| compound | space group | case | measured | method | remark | result |
|---|---|---|---|---|---|---|
| Br2Fr2I3P | Cm | - | - | r2SCAN+D3(BJ)-ATM | - | enthalpy of formation -1.2 eV atom⁻¹ |
| VSe (vanadium monoselenide) | P63/mmc | -1% strain applied along the [0001] axis | unstrained VSe (P63/mmc): volume = 16.59 Å³/atom (diffraction) | HSE06 | not the ground state | V/N 19 Å³/atom |
| O6Os2Sr | P-31m | biaxially strained by +0.5% in the (0001) plane | - | r2SCANh | - | ΔE vs. the undeformed cell 0.594 meV per atom; avg. in-plane stress (+ = tension) 1.405 GPa |
| CaIr2O6 | P-31m | - | - | HSE06 | - | magnetization M 0.4 μB/atom |
| PbNbP2O8 | C2/m | - | - | WC | doubtful: a missing or small moment may come from starting with too little spin, or none | computed Eg 0.0 eV |
| CaINSr | R-3m | - | - | HSE06 | - | computed Eg 3.1 eV |
| CdHg2Te4Zn | P-4m2 | biaxially strained by +2% in the (110) plane | - | r2SCAN+rVV10+SOC | - | ΔE vs. the undeformed cell 3.453 meV per atom; avg. in-plane stress (+ = tension) 0.822 GPa |
| MgZnK2F6 | Fm-3m | - | - | DD-PBE0 | - | computed Eg 11.8 eV |